Calculated properties

Compound  Space group  System  Method  Remark  Result  experiment
In$_2$PdZn  Pmm2, no. 25  using the PdCd$_2$Zn cell parameters  revPBE  -  D(E) averaged from about 0.2 eV below to about 0.2 eV above E$_F$ 0.330 states/eV per atom; average v$_F$ 7.590 10⁵ m/s  -
C$_6$Ta$_5$Zr  P-3m1, no. 164  under biaxial strain of -1% in the (0001) plane  PET-OMat-S (machine-learned potential)  -  strain-induced change in total energy 3.892 meV atom⁻¹; average in-plane stress (tensile positive) -5.494 GPa  -
La$_2$MoN$_6$W  Pmm2, no. 25  uniaxial strain ε = -2.4% along [010]  GGA-PBE  -  D(E) averaged from about 0.2 eV below to about 0.2 eV above E$_F$ 0.085 states/eV per atom; strain-induced change in total energy 3.680 meV atom⁻¹; uniaxial stress σ (positive in tension) -3.457 GPa  -
CdHgS2  R3m  +1% uniaxial strain along [11-20]  PET-MAD-S 1.6 (machine-learned potential)  without LO-TO splitting  ω$_{max}$(Γ) 288 cm-1  -
Mn2SSe  P4mm  +0.5% biaxial strain in the (001) plane  DFT-LDA  -  magnetic moment 0.00 μB per atom  -
As$_3$Cu$_4$Mn$_4$P  Amm2, no. 38  under biaxial strain of -1% in the (001) plane  MACE-MPA-0 (machine-learned potential)  not the ground state  cell volume per atom 13.8 A^3/atom  -
CoLi$_2$O$_4$Ti  P-1, no. 2  -  r²SCAN  doubtful: it includes the strain energy of another functional's geometry  total-energy difference E − E(ordered C2/m) 15.82 meV atom⁻¹  -
Co  Fm-3m  +2.4% biaxial strain in the (001) plane  GGA-PBE  -  D(E) averaged from about 0.2 eV below to about 0.2 eV above E$_F$ 1.212 states/eV per atom; average v$_F$ 3.612 10⁵ m/s; DOS spin polarization near E$_F$ -74.37 %; maximum spin magnetic moment on a single atom 1.748 μ_B; strain-induced change in total energy 9.171 meV atom⁻¹; average in-plane stress (tensile positive) 5.013 GPa  Co (cubic close-packed (fcc), nanocrystalline, Fm-3m): ordered moment = 1.8 μB (film, 21.6 nm, for Co, 300 K, SQUID magnetometry)
MoS$_4$W  P-6m2, no. 187  under biaxial strain of +3% in the (0001) plane  GLLB-SC  -  calculated direct band gap 1.335 eV  unstrained Mo0.5W0.5S2 (alloy, P63/mmc): smallest direct gap = 1.86 eV (300 K, A exciton transition energy, exciton binding not added)
CaMgO$_8$Pt$_6$  Pm-3, no. 200  under biaxial strain of +1% in the (110) plane  GGA-PBE  -  cell volume per atom 12.4 A^3/atom  -
AlNbO$_6$Pb$_2$  P4/mmm, no. 123  under biaxial strain of +2.4% in the (110) plane  MACE-MPA-0 (machine-learned potential)  -  cell volume per atom 13.2 A^3/atom  -
B$_2$MnMoW  Cmmm, no. 65  under biaxial strain of -2.25% in the (001) plane  GGA-PBEsol  -  D(E) averaged from about 0.2 eV below to about 0.2 eV above E$_F$ 0.560 states/eV per atom; DOS spin polarization near E$_F$ 18.97 %; maximum spin magnetic moment on a single atom 1.658 μ_B; strain-induced change in total energy 18.17 meV atom⁻¹; average in-plane stress (tensile positive) -12.11 GPa  -
B1 CV  -  -  MACE-MPA-0 (machine-learned potential)  without LO-TO splitting  ω$_{max}$(Γ) 468 cm-1  -
Nb3Fe8Ga  P3m1  -  GGA-PBE  -  magnetic moment 0.80 μB per atom  -
Ba$_2$F$_3$N$_3$Rh$_2$  Fmm2, no. 42  -  r²SCAN  -  D(E) averaged from about 0.2 eV below to about 0.2 eV above E$_F$ 0.404 states/eV per atom  -
MoW  Cmmm, no. 65  under biaxial strain of +1% in the (100) plane  PET-OMat-S (machine-learned potential)  -  cell volume per atom 16.2 A^3/atom  -
RhSi  P2$_1$/c, no. 14  -3.6% strain along [001], no Poisson relaxation  PET-OMAD-S (machine-learned potential)  -  strain-induced change in total energy 16.26 meV atom⁻¹; uniaxial stress σ (positive in tension) -11.71 GPa  -
Mg$_3$O$_5$Zn$_2$  C2/m, no. 12  uniaxial strain ε = -1.5% along [001]  SevenNet-l3i5 (machine-learned potential)  -  cell volume per atom 9.8 A^3/atom  -
K2TaSbO6  P4/mmm  -  PET-MAD-S 1.6 (machine-learned potential)  -  shear modulus (VRH average) 128.0 GPa; Hill Young's modulus E$_H$ 309.3 GPa; elastic stiffness coefficient c$_{11}$ 401.1 GPa; elastic stiffness coefficient c$_{12}$ 64.93 GPa; elastic stiffness coefficient c$_{13}$ 64.33 GPa; elastic stiffness coefficient c$_{33}$ 403.1 GPa  -
Ga$_2$S$_2$Se  P-3m1, no. 164  pressurized to 0.5 GPa  GGA-PBE  -  D(E) averaged from about 0.2 eV below to about 0.2 eV above E$_F$ 0.452 states/eV per atom  -
FPTa  P3m1, no. 156  uniaxial strain ε = -1% along [1-100]  PBE+D3(BJ)  -  average transverse strain 0.313 %  -
Eu$_2$Ga$_{10}$Pd  I4/mmm, no. 139  -  PBE+U  -  calculated E$_g$ sampled on the k-grid (possibly larger than the full-zone gap, set to 0 when less than 0.1 eV) 0.00 eV  -
S$_2$Se$_2$SnW  P2/m, no. 10  pressurized to 2 GPa  rev-vdW-DF2  -  lattice parameter a 5.517 Å; unit cell dimension b 3.451 Å; lattice constant c 6.755 Å; mass density 6.787 g/cc; mean nearest-neighbour distance 2.499 Å; minimum first-shell coordination distance d$_{min}$ of S 2.437 Å  -
CdO$_2$Sn  P4/nmm, no. 129  using the SnGeO$_2$ cell parameters  DFT-LDA  -  calculated VBM–CBM gap 0.00 eV  -